Q: What does PBEsol give for RuNiAgAl2 (I4mm)?
A: The enthalpy of formation is -0.43 eV/atom.

Task: estimate the PBE+D3(BJ) result for InGaSeTe (R3m).
Answer: enthalpy of formation -0.39 eV/atom

Q: What does MACE-MPA-0 (machine-learned potential) give for PbSbO2Br (I4mm)?
A: The enthalpy of formation is -1.34 eV/atom.

Task: estimate the PET-OMat-S (machine-learned potential) result for HfZrV4H8 (I-4).
Answer: enthalpy of formation -0.33 eV/atom

Q: What does PBE+D3(BJ) give for Lu2GaAlO6 (C2/m) (remark: doubtful: it includes the strain energy of another functional's geometry)?
A: The enthalpy of formation is -3.01 eV/atom.

Task: estimate the PET-MAD-S 1.6 (machine-learned potential) result for Ti3Nb2CN4 (Cm).
Answer: enthalpy of formation -1.55 eV/atom

Task: estimate the PBEsol+D3(BJ) result for Mg2Zn3O5 (R3m) (remark: doubtful: it includes the strain energy of another functional's geometry).
Answer: enthalpy of formation -1.97 eV/atom

As measured, PdS2 (Pbca) has a formation enthalpy of -81 kJ/mol (298 K, thermochemical tables).
Q: What does LDA give for orthorhombic PdS2 (Pbca) (remark: doubtful: it includes the strain energy of another functional's geometry)?
A: The enthalpy of formation is -0.42 eV/atom.

Q: What does MACE-MPA-0 (machine-learned potential) give for ZrOTe (P213)?
A: The enthalpy of formation is -2.07 eV/atom.

Task: estimate the vdW-DF result for Sn2SSe (Pmn21) (remark: doubtful: it includes the strain energy of another functional's geometry).
Answer: enthalpy of formation -0.51 eV/atom

Task: estimate the PBEsol result for Co3PdSi4 (R3).
Answer: enthalpy of formation -0.61 eV/atom

Task: estimate the MACE-MPA-0 (machine-learned potential) result for ZrHf2TiO8 (P-1).
Answer: enthalpy of formation -3.50 eV/atom